Calculated properties

NNbTi in P4/nmm, tetragonal
functional: DFT-r2SCAN
B0: 229 GPa

Ag₃LaO₄ in Pm3̄n, cubic
functional: DFT-PBEsol
B0: 142 GPa

Cd₅S₄Te₂Zn in P3m1, trigonal
functional: GAM
B0: 40 GPa

Cd₃Zn₈ in C2/m, monoclinic
functional: PET-OMat-S (machine-learned potential)
B0: 52 GPa

Au₅Li in P6̄2m, hexagonal
functional: PET-OMat-S (machine-learned potential)
B0: 108 GPa

Ca6SO2I6 in P-31m
functional: r2SCAN+D3(BJ)
B0: 25 GPa

Mn₃NiS₆ in R3̄, rhombohedral
functional: PET-OMat-S (machine-learned potential)
B0: 55 GPa

Pt₈Zr in I4/mmm, tetragonal
functional: DFT-PBEsol
B0: 268 GPa

Ga₂N₅Sc₃ in I4̄m2, tetragonal, keeping the In₃Ga₂N₅ lattice
functional: DFT-PBEsol
B0: 128 GPa

Cu₂I₄Zn in Fmm2, orthorhombic
functional: MACE-MPA-0+D3(BJ) (machine-learned potential)
B0: 25 GPa

AuPd₅Sb in P4/mmm, tetragonal
functional: DFT-r2SCAN
B0: 156 GPa

GeMgO₆Zn₄ in P3, trigonal
functional: SevenNet-l3i5 (machine-learned potential)
B0: 93 GPa

HfRh4Zn2Si in P4/mmm
functional: DFT-r2SCAN
B0: 215 GPa

Ag4Bi in C2/m
functional: DFT-PBEsol
B0: 94 GPa

C₅H₈Cl₈Ta₂O₅ in P2₁/c, monoclinic
functional: r2SCAN+D3(BJ)
B0: 10 GPa

B2SbAs in P-4m2
functional: MACE-MPA-0 (machine-learned potential)
B0: 144 GPa

NbAuAl in P63/mmc
functional: PET-MAD-S 1.6 (machine-learned potential)
B0: 156 GPa

AuIn₈Sc₂ in P4/mmm, tetragonal
functional: DFT-PBEsol
B0: 68 GPa

SSeSn₆Te₄ in Cm, monoclinic
functional: MACE-MPA-0 (machine-learned potential)
B0: 10 GPa

Ca2CdTe3 in Immm
functional: DFT-r2SCAN
B0: 43 GPa

AsB₂P in P4̄m2, tetragonal
functional: DFT-PBEsol
B0: 155 GPa

Ag₂Ba₂SSe₄Sn in Cm, monoclinic
functional: PET-OMAD-S (machine-learned potential)
B0: 48 GPa

epsilon-CoSi
functional: DFT-PBEsol
B0: 241 GPa
expt.: bulk modulus = 207 GPa

Hf5S4 in I4/m
functional: PET-OMat-S (machine-learned potential)
B0: 102 GPa